lithium tantalate (LiTaO3) (space group C2/m)
functional: MACE-MPA-0 (machine-learned potential)
atomic volume: 12.5 A^3/atom
measured: LiTaO3 (R3c): volume 10.57 Å³/atom (293 K, diffraction)

ZrTiGe2Si2 (space group F222)
functional: PET-OMat-S (machine-learned potential)
atomic volume: 16.4 A^3/atom

SiGe3O8 (space group P-4m2)
functional: DFT-PBE
atomic volume: 20.2 A^3/atom

InAlAsP (space group Pmn21)
functional: PET-MAD-S 1.6+D3(BJ) (machine-learned potential)
atomic volume: 23.8 A^3/atom